Simulation summary

Within HSE06, ErBi2O4Cl in P4/mmm is found to have a volume of 16 Å³/atom. Measurements on it find a volume of 16.37 Å³/atom (diffraction).
Within r2SCAN+rVV10, the (101) surface of Ca₄Zr₃TiO₁₂ in I4mm is found to have a surface energy of 1.4 J/m2.
Within r²SCAN, the (311) surface of Ta5Nb5Mo2 in C2/m is found to have a surface energy of 2.5 J/m2.
Within r2SCAN+rVV10, ScNiSn in P6̄2m is found to have a density of 7.09 g/cm³, an energy above competing phases of -9 meV/atom, a cohesive energy of 4.87 eV/atom and a states at Fermi level of 0.28 per eV per atom.
Within HSE06, As₂Te₃O₁₁ in P1̄ is found to have a calculated least direct gap of 4.68 eV.
BaAu₂F₈ in I4̄ was studied in HSE06, where its calculated least direct gap equals 4.79 eV.
Within the study of a defect (r2SCAN, along one configuration coordinate), mercury on the aluminum site (Hg_Al) in ordered In₀.₂₅Al₀.₇₅P in P4̄3m is found to have a width of the defect's emission band at half its height, at 300 K of 0.18 eV.
Within r²SCAN, Cr2Si2O7 in C2/m is found to have a bulk modulus of 195 GPa.
Within r2SCANh, Ba16BiP7O24N8 in Cm is found to have a calculated band gap with spin-orbit coupling of 2.86 eV, a density of 5.61 g/cm³ and an energy above competing phases of 90 meV/atom.
YThMn₄Ge₄ in P4/mmm was studied in r²SCAN, where its bulk modulus equals 92 GPa.
Bi₃CuNb₁₂O₃₆ in P1 was studied in r²SCAN, where its density equals 5.90 g/cm³, its energy above competing phases equals 40 meV/atom and its cohesive energy equals 6.20 eV/atom.
Within DD-r2SCANH with spin-orbit coupling, BaMg₂(PO₄)₂ in P3̄ is found to have a calculated band gap of 9.2 eV.
CrVSe₃ in R3̄ was studied in r2SCAN+rVV10, where its formation energy equals -0.9 eV/atom.
Within r²SCAN, Fe6PbGe in P4/mmm is found to have a volume of 14 Å³/atom.
Within r²SCAN, TiVP in Pnma is found to have a volume of 13 Å³/atom.
Lu₆In₅CrO₁₈ in Cm was studied in r2SCANh (remark: the magnetic order is undecided), where its net magnetic moment equals 0.1 μB/atom.
C₈O₄Se₂ in Pnnm was studied in HSE06, where its calculated band gap equals 2.0 eV.
Within r²SCAN, the (001) surface of WNi in P2₁/m (no spin) is found to have a surface energy of 2.8 J/m2.
Within HSE06, CBrF₃ in Cmc2₁ is found to have a calculated band gap of 6.4 eV.
Within r2SCAN+rVV10, AgZn₂InS₄ in I4̄2m is found to have a volume of 22 Å³/atom.
Sc₄Sb₃ in I4̄3d was studied in r2SCAN+rVV10, where its elongation of the equilibrium shape equals 1, its flatness of the equilibrium shape equals 1, its mean surface energy of the equilibrium shape equals 1.128 J/m², its formation energy of a 5 nm particle equals -0.835 eV per atom and its sphericity of the equilibrium shape equals 0.97.
ordered CdTe₀.₂S₀.₈ in I4̄m2 was studied in HSE06, where its net magnetic moment equals 0.0 μB/atom.
Within r2SCAN+rVV10, the (010) surface of K₂LiAlP₂ in Ibam is found to have a semilocal electron affinity of -0.41 eV and a semilocal ionisation energy of 1.87 eV.
ScCo in Pm-3m was studied in r²SCAN, where its net magnetic moment equals 0.0 μB/atom.